DFT results

When GaScN2 (R3m) is calculated with PBE, the average electron effective mass is 0.21 m0. We ran r2SCAN on ZnCaO2 (I41/amd) and found that its average electron effective mass is 0.35 m0. We ran r2SCAN on defect chalcopyrite CdGa2S4 (I-4) and found that its average electron effective mass is 0.24 m0. As measured, it has an electron mass of 0.19 m_e (single crystal, in the basal plane, 10 K, analysis of measured exciton spectra). When rock-salt RbF (Fm-3m) (at p = 1 GPa) is calculated with LDA, the average electron effective mass is 0.45 m0. We ran r2SCAN on wurtzite BeS and found that its average electron effective mass is 0.41 m0. When CuAu-ordered GaAlN2 (P-4m2) (+2.4% biaxial strain in the (001) plane, other dimensions held) is calculated with PBE+D3(BJ), the average electron effective mass is 0.23 m0. When fluorite CdF2 (Fm-3m) (+0.8% biaxial strain in the (001) plane) is calculated with MS2, the average electron effective mass is 0.38 m0. In experiments on unstrained CdF2 (Fm-3m), the electron mass is 0.4 m_e. We ran PBE on T2-MgAl2C2 (P-3m1) (+1% uniaxial strain along [11-20]) and found that its average electron effective mass is 0.36 m0.